Ir4Sc5Si10(100) surface in P4/mbm by DFT-r2SCAN → WF 4.20 eV
lead orthovanadate(100) surface in P21/c by DFT-r2SCAN → electron affinity (semilocal DFT) 2.43 eV, VBM depth below vacuum (semi-local functional) 5.79 eV
Ba3IrO5 in Immm by DFT-r2SCAN → bulk modulus K 108 GPa
Cd3O6U(11-3) surface in P21/c by DFT-r2SCAN → specific surface energy 0.91 J/m²
chalcopyrite cadmium tin arsenide(312) surface by r2SCAN+rVV10 → specific surface energy 0.79 J/m²
AgAlCd2Te4 in I-42m, neutral aluminum vacancy by r2SCAN+rVV10 → change in net spin moment caused by a single vacancy 1 Bohr magnetons
Na2Se3Zn2 in C2/c by DFT-r2SCAN → modulus of rigidity (G) 18 GPa, Young's modulus 47 GPa
BiInTe in P-3m1 by HSE06 with spin-orbit coupling → computed bandgap 0.00 eV
BiSb7Te12 in C2/m by DFT-r2SCAN → ρ_calc 6.24 g cm⁻³, decomposition energy ΔE_d (compound minus competing phases) -4 meV atom⁻¹, energy of cohesion 2.52 eV/atom
BaDy2O4 in Pnma by DFT-r2SCAN → bulk modulus K 127 GPa
CrVO4-type aluminium phosphate by DFT-HSE06 → computed bandgap 7.30 eV [experimental value: AlPO4 (phase not stated): optical gap 8.1 eV]
O20Sn3Ti7 in Cmmm, antimony incorporated on the tin sublattice by the study of a defect in HSE06 (in r2SCAN's lattice) → donor ionisation energy E_C − E_D calculated with HSE06 0.27 eV, acceptor transition level of the defect above the valence band maximum (HSE06) 3.30 eV, HSE06 energy separation between the deepest defect level and the nearest band edge 0.27 eV
antimony triselenide in P21/c by r2SCAN+rVV10 → cell volume per atom 28.6 A^3/atom [experimental value: Sb2Se3 (Pnma): volume 26.92 Å³/atom (diffraction)]
La3AgSiS7 in P63 by r2SCAN+rVV10 → ρ_calc 4.72 g cm⁻³, decomposition energy ΔE_d (compound minus competing phases) -34 meV atom⁻¹, energy of cohesion 5.38 eV/atom
Ge5Ir2 in C2/c, fluorine interstitial by DFT-r2SCAN → F binding energy (one added atom) 1.86 eV, volume occupied by a single inserted F atom 10.8 Å³, change in the cell's net magnetic moment due to a single fluorine interstitial 0.00 Bohr magnetons
Au3LaY in P4/nmm by DFT-r2SCAN → E_f -0.87 eV/atom